Computed values

We ran revPBE on NbSi (space group Cmmm) and found that its V/N is 16 Å³ per atom.

When ScLuAl2O6 (space group P-3m1) is calculated with rSCAN, the calculated bandgap is 4.8 eV.

When ordered Mg0.75Zn0.25O (space group Pm-3m) is calculated with LAK (remark: doubtful), the hole effective mass (harmonic mean over directions) is 0.771 m0.

We ran r²SCAN+D3(BJ) on Sc3InAl2N6 (space group Cm) (+1.5% equibiaxial strain in (001)) and found that its calculated smallest valence-to-conduction band gap at the same k-point is 1.607 eV.

When MnFe2Al (space group R-3m) is calculated with WC, the largest on-site spin moment is 2.001 Bohr magnetons.

We ran PBEsol on InGaO3 (space group I4/mcm) and found that its V/N is 11 Å³ per atom. In experiments on InGaO3 (P63/mmc), the volume is 11.42 Å³/atom (diffraction).

When β-Si3N4 (space group P63/m) is calculated with PBEsol, the energy difference ΔE with respect to the P31c phase is -0.58 meV atom⁻¹.

When a two-dimensional structure of AlCl3 is calculated with PBE, the ionisation energy is 8.0 eV.

We ran PBEsol on ordered AlAs0.5Sb0.5 (space group P-4m2) and found that its calculated smallest valence-to-conduction band gap at the same k-point is 0.654 eV.

We ran PBE+D2 on YGaN2 (space group P3m1) and found that its calculated smallest valence-to-conduction band gap at the same k-point is 1.058 eV.

We ran PBEsol on tetragonal PbTiO3 (space group P4mm) (-1% biaxial strain in the (110) plane) and found that its lowest optical phonon frequency at Γ (imaginary shown as negative) is 84.83 cm-1, its average high-frequency dielectric constant is 7.319 and its static refractive index n(0) averaged over directions is 2.705. In the lab, unstrained PbTiO3 (P4mm) shows an electronic permittivity of 7 (300 K) and a refractive index of 2.6977 (at 589 nm).

When TlBiTeSe (space group C2/m) is calculated with AM05, the hole effective mass (harmonic mean over directions) is 0.146 m0, the shear modulus (VRH average) is 19.92 GPa and the Hill Young's modulus EH is 50.04 GPa.

We ran MACE-MPA-0 (machine-learned potential) on ordered Mg0.5Zn0.5O (space group P3m1) (+1.5% biaxial strain parallel to (0001), zero out-of-plane strain) and found that its strain energy is 4.907 meV atom⁻¹ and its mean in-plane stress σ∥ (positive = tensile) is 4.096 GPa.

When ordered Hf0.5Ti0.5O2 (space group I41/amd) is calculated with PBEsol, the total (electronic + ionic) dielectric constant is 24. As measured, Hf0.5Ti0.5O2 (phase not stated) has a static permittivity of 34.6 (ceramic, furnace-cooled (low) form).

We ran PBE on ScY2AlN4 (space group P-42m) and found that its formation enthalpy is -1.4 eV atom⁻¹.

When half-Heusler LiZnAs (space group F-43m) is calculated with CHGNet 0.3.0 (machine-learned potential), the V/N is 18 Å³ per atom.

When CsW3Cl9 (space group P-3) (+1.6% biaxial strain parallel to (0001), zero out-of-plane strain) is calculated with PBEsol (remark: doubtful: the average over energy may be far from the value at the Fermi level itself, and can even change the other way), the DOS within ~0.4 eV of EF is 0.414 states/eV per atom.

When ordered Au3Sn0.5Ge0.5 (space group Pmm2) is calculated with PBEsol, the DOS within ~0.2 eV of EF is 0.279 states/eV per atom.

When ZrMo3N4 (space group Cmmm) is calculated with revPBE, the DOS within ~0.2 eV of EF is 0.648 states/eV per atom.

When LaAg2 (space group Imma) (+3% biaxial strain in the (010) plane) is calculated with PBEsol+D3(BJ), the DOS within ~0.2 eV of EF is 0.896 states/eV per atom.

We ran LDA on MgSnSeTe (space group P-6m2) (at 0.5 GPa) and found that its DOS within ~0.2 eV of EF is 0.532 states/eV per atom.

When cubic perovskite SrWO3 is calculated with LDA, the calculated bandgap is 0.0 eV.

We ran PBE on Zr2GaSi3 (space group C2/m) and found that its formation enthalpy is -0.6 eV atom⁻¹.

When ordered PbSe0.5Te0.5 (space group R-3m) is calculated with rev-vdW-DF2, the V/N is 32 Å³ per atom.

We ran PBEsol on GdO2 (space group Fm-3m) (at 4 GPa) and found that its DOS within ~0.2 eV of EF is 0.702 states/eV per atom, its average Fermi velocity is 2.506 10⁵ m/s, its spin polarization near EF is 99.99 % and its largest on-site spin moment is 6.618 Bohr magnetons.

We ran LDA on IrCo3Si8 (space group Cmmm) and found that its DOS within ~0.4 eV of EF is 0.323 states/eV per atom.

When ordered PdNiGe0.5Si1.5 (space group Pm) (-0.75% equibiaxial strain in (001)) is calculated with PBE, the DOS within ~0.2 eV of EF is 0.339 states/eV per atom.

When ordered Sn0.5Si0.5O2 (space group F-43m) is calculated with HSE06, the calculated bandgap is 4.9 eV.

We ran PBE on TiS (space group P-6m2) (remark: doubtful) and found that its DOS within ~0.2 eV of EF is 0.202 states/eV per atom.

We ran PBE on ordered Si0.5Ge0.5 (space group Pm) (uniaxial strain ε = +1.6% along [010]) and found that its d_max from Si to its first coordination shell is 2.454 Å and its avg. transverse strain εT is -0.270 %.

When Fe4Co3Pt (space group Cmmm) is calculated with MACE-MPA-0 (machine-learned potential), the V/N is 12 Å³ per atom.

We ran PET-OMat-S+D3(BJ) (machine-learned potential) on AlBNAs (space group P-6m2) and found that its B0 is 82 GPa.